Computed values

compound & space group & case & method & remark & result & experimental value \\
\hline
CO$_2$-III & Cmce & external pressure of 2 GPa & PET-MAD-S 1.6+D3(BJ) (machine-learned potential) & - & cell volume per atom 12.4 Å^3/atom & CO2 (Pa-3) at ambient pressure: volume 14.82 Å³/atom (150 K, diffraction) \\
monoclinic AuAgMo$_{16}$ & C2/m & uniaxial [100] strain of +1.6%, laterally clamped & r2SCAN meta-GGA & - & computed band gap 0.00 eV & - \\
tetragonal HgPb$_3$S$_4$ & P4/mmm & - & DFT-LDA & - & cell volume per atom 23.8 Å^3/atom & - \\
Ti2FeCo2 & Immm & +2% uniaxial strain along [001] & DFT (PBEsol) & - & d$_{max}$ from Fe to its first coordination shell 2.278 Å; average lateral strain -0.556 % & - \\
tetragonal Ni$_7$CoSi$_2$ & I4/mmm & - & PBEsol+SOC & not the ground state; doubtful & density of states within about 0.2 eV of the Fermi energy 0.878 states/eV per atom & - \\
tetragonal CuSrCl$_4$ & I4/mcm & - & r2SCANh & - & computed band gap 1.87 eV & - \\
tetragonal Mo$_3$Ta$_2$ & I4/mmm & - & PET-OMat-S (machine-learned potential) & - & cell volume per atom 16.6 Å^3/atom & - \\
monoclinic TiAu$_2$Sr$_2$Se$_5$ & C2/m & - & DFT (PBEsol) & - & density of states within about 0.2 eV of the Fermi energy 0.222 states/eV per atom & - \\
SrAg2Se2 & C2/c & - & HSE06 hybrid DFT & - & computed band gap 1.57 eV & - \\
tetragonal TaCo$_2$Si$_2$ & I4/mmm & - & r2SCAN+rVV10 & - & computed band gap 0.00 eV & - \\
MnCoNi2 & Pmmm & -1.5% biaxial strain in the (001) plane & MACE-MPA-0 (machine-learned potential) & - & total energy per atom referenced to zero strain 6.236 meV/atom; average in-plane stress (σ$_{xx}$ + σ$_{yy}$)/2 (tensile > 0) -5.855 GPa & - \\
Hf3Ta2WN6 & P3m1 & -1.5% uniaxial strain along [11-20] & DFT (PBEsol) & - & density of states within about 0.4 eV of the Fermi energy 0.313 states/eV per atom; total energy per atom referenced to zero strain 3.566 meV/atom; uniaxial normal stress (compression negative) -7.357 GPa & - \\